Compound	Space group	System	Theory	Remark	Result	expt.
hexagonal SrNi₃Si₂	P6₃/mmc	point defect Bᵢ⁰, 36-atom supercell, referenced to the pure elements	HSE06 hybrid DFT	doubtful: it includes the strain energy of another functional's geometry	ΔEf 1.7 eV	-
orthorhombic molybdenum diphosphide	Cmc2₁	point defect Gd_Mo, 1 out of 12	HSE06 hybrid DFT	doubtful: it includes the strain energy of another functional's geometry	substitutional energy 1.9 eV	-
tetragonal Mg₃ZnIn₂	P4/mmm	point defect Mg_In⁰, 24-atom supercell, referenced to the pure elements	PET-OMAD-S (machine-learned potential)	-	ΔEf 0.1 eV	-
tetragonal Zn₂PBr	P4̄m2	point defect S_Br, 1 out of 8	r2SCAN+D4	-	substitutional energy 0.8 eV	-
Lu3Al5O12	Ia-3d	Y substituting for Lu, 1 in 12	HSE06 hybrid DFT	-	computed maximum gap around the Fermi energy 6.595 eV; computed highest occupied to lowest unoccupied eigenvalue gap 6.595 eV	undoped Lu3Al5O12 (garnet, Ia-3d): band gap = 7.0 eV
hexagonal Sb2Te	P-3m1	-	r2SCAN+rVV10	-	a-axis length 4.312 Å; length of lattice vector c 17.79 Å	a = 4.272, c = 17.633 Å
(112̄0)-oriented trigonal NiAuAgIn₂ surface	P3m1	8.8 Å thick film	HISS	-	vacuum work function 4.4 eV	-
Sc3RuGa2Al2Zn	Amm2	-	HSE06 hybrid DFT	-	computed Eg 0.0 eV	-
W3Si5C8	Pm	Sn substituting for C (site 6 of 8), 1 in 16	HSE06 hybrid DFT	doubtful: the cell isn't fully relaxed	substitutional energy 3.4 eV	-
MoNi2Al	P4/mmm	(110) surface, 3.8 Å film	DFT-LDA	doubtful: it includes the strain energy of another functional's geometry	surface energy per unit area 2.3 J/m^2	-
monoclinic MgHf₂Zr₂N₅	Cm	-	MACE-MPA-0 (machine-learned potential)	-	V/N 12 Å^3/atom	-
rhombohedral CaTiSb₂	R3̄m	point defect Hf_Ti, 14.3% Hf substitution	BEEF-vdW	-	N(E) within ~0.4 eV of EF 0.486 states/eV per atom	-
Fe3O4	Amm2	B substituting for O (site 2 of 3), 1 in 24	r2SCAN meta-GGA	-	N(E) within ~0.4 eV of EF 0.277 states/eV per atom; spin polarization near the Fermi level 8.97 %; total magnetic moment per cell 1.414 μB; highest spin moment of any atom 3.882 μB	-
(010)-oriented monoclinic Mg₂Cd₂S₃Se surface	Cm	6.2 Å thick film	DFT (PBEsol)	-	surface energy per unit area 0.5 J/m^2	-
(100)-oriented monoclinic SrZn₂Sn₂ surface	P2₁/m	4.7 Å thick film	HSEsol	-	N(E) within ~0.2 eV of EF 0.353 states/eV per atom	-
orthorhombic Sc₂CoP	Amm2	-	vdW-DF3-opt2	-	N(E) within ~0.4 eV of EF 0.697 states/eV per atom	-